We ran hybrid DFT (HSE06) on a neutral V_F center (site 2 of 2) in Li₂PbF₆ (space group #146) (vs. pure elements, 36 atoms/cell) and found that its defect formation enthalpy ΔHf is 2.80 eV.

When a neutral V_S center (next to 2 Mo and 1 Zr) in Zr₂WMoS₈ (space group #25) (supercell size: 24 atoms) is calculated with r²SCAN+D3(BJ), the average DOS within approximately ±0.4 eV of the Fermi level is 0.452 states/eV per atom.

We ran hybrid DFT (HSE06) on a neutral Al vacancy in MgAg6Al (space group P4/mmm) (32-atom cell, from the pure elements) (remark: doubtful: it includes the strain energy of another functional's geometry) and found that its defect formation enthalpy ΔHf is 1.08 eV.

We ran DFT (PBEsol) on Mg₂GaAl₂InO₈ (space group #8) and found that its cell volume per atom is 10.5 Å3/atom.

We ran r²SCAN+D3(BJ)-ATM on BaRh₂In(10-10) surface (space group #194) (4.0 Å slab) and found that its surface energy per unit area is 1.30 J/m².

When the (10-10) surface of Pb5CdS6 (space group P-3m1) (10.7 Å film) is calculated with DFT (r2SCAN), the EA is 3.90 eV.

We ran PBEsol+DMFT on a thin film exposing the (11-20) face of MnCuGa (t ≈ 8 Å, outermost Cu atoms replaced with Ag) and found that its maximum long-time d-shell magnetic moment in the paramagnetic phase is 3.369 μB and its largest instantaneous d-shell magnetic moment is 3.544 μB.

We ran hybrid DFT (HSE06) on MoRu3Al2 (space group P4/mmm) (remark: doubtful: it includes the strain energy of another functional's geometry) and found that its heat of formation is -0.61 eV atom⁻¹.

We ran hybrid DFT (HSE06) on the (001) surface of PdNi2Sn4 (space group C2/m) (15.2 Å film) and found that its E_vac − EF is 4.35 eV.

We ran DFT (PBEsol) on a neutral Sc_Al center (site 2 of 2) in YScAl₂N₄ (space group #10) (supercell size: 32 atoms) and found that its computed widest band gap in the vicinity of the Fermi level is 0.424 eV and its computed gap between the highest occupied and lowest unoccupied levels is 0.424 eV.

We ran DFT (r2SCAN) on FeVO4 (space group I-4m2) and found that its largest local magnetic moment (spin contribution) is 3.793 μB. Experiment gives FeVO4 (P-1) an ordered moment of 4.51 μB (for Fe, the largest of three sites, along the ellipse's major axis, at 2 K, by neutron diffraction).

We ran HSE12s on BeCdSe₂(100) surface (space group #33) (13.5 Å slab) and found that its ionization potential is 6.45 eV.

When Hf₂TiGe₂(101) surface (space group #127) (9.8 Å slab) is calculated with r²SCAN+SOC, the computed electronic band gap is 0.00 eV.

When the (10-10) surface of Zr2Fe3Si (space group P63/mmc) (8.5 Å film) is calculated with HISS (remark: doubtful: it includes the strain energy of another functional's geometry), the surface energy per unit area is 1.99 J/m².

When ordered In₀.₂Ga₀.₈Sb (space group #82) is calculated with DFT (PBEsol), the elastic stiffness coefficient c44 is 35.74 GPa, the ν (Hill average) is 0.260, the empirically estimated Vickers hardness is 4.251 GPa, the longitudinal sound speed in the polycrystalline material is 3.932 km/s, the shear sound speed (polycrystalline) is 2.240 km/s and the Debye temperature from elastic constants is 239.4 K.

When a neutral Agᵢ center in NaAgO (space group #67) (vs. pure elements, 24 atoms/cell) is calculated with DFT (PBEsol), the defect formation enthalpy ΔHf is 2.82 eV.

We ran r²SCAN+D3(BJ) on a neutral Hᵢ center in Al₄GeSiO₁₀ (space group #38) (vs. pure elements, 48 atoms/cell) (remark: doubtful: it includes the strain energy of another functional's geometry) and found that its defect formation enthalpy ΔHf is 2.74 eV.

When Ti₃CrCN₃ (space group #160) is calculated with vdW-DF-cx, the average DOS within approximately ±0.4 eV of the Fermi level is 0.385 states/eV per atom, the spin polarization around the Fermi energy is 2.95 % and the largest local magnetic moment (spin contribution) is 2.178 μB.

We ran AM05 on the (100) surface of CsKPdH4 (space group I-4m2) (6.1 Å film) and found that its ionization potential is 4.03 eV.

We ran HSE03 on a neutral Al-on-Y antisite in YScPt4Al2 (space group P-6m2) (32-atom cell) and found that its average DOS within approximately ±0.4 eV of the Fermi level is 0.396 states/eV per atom.

We ran MACE-MPA-0 (machine-learned potential) on SrAg₂GaGe(100) surface (space group #107) (4.5 Å slab) and found that its surface energy per unit area is 0.71 J/m².

When a neutral V_Ge center in Ti₃Ni₃Ge₂Si (space group #189) (vs. pure elements, 27 atoms/cell) is calculated with hybrid DFT (HSE06) (remark: doubtful: it includes the strain energy of another functional's geometry), the defect formation enthalpy ΔHf is 3.66 eV.

When a neutral Nᵢ center in TaW (space group #2) (supercell size: 32 atoms) is calculated with DFT (PBEsol), the average DOS within approximately ±0.4 eV of the Fermi level is 0.573 states/eV per atom.

We ran DFT (r2SCAN) on B substituting for C (3-fold site) in Y2Cr2C3 (space group C2/m) (1 in 12) and found that its ΔE_sub is 0.39 eV.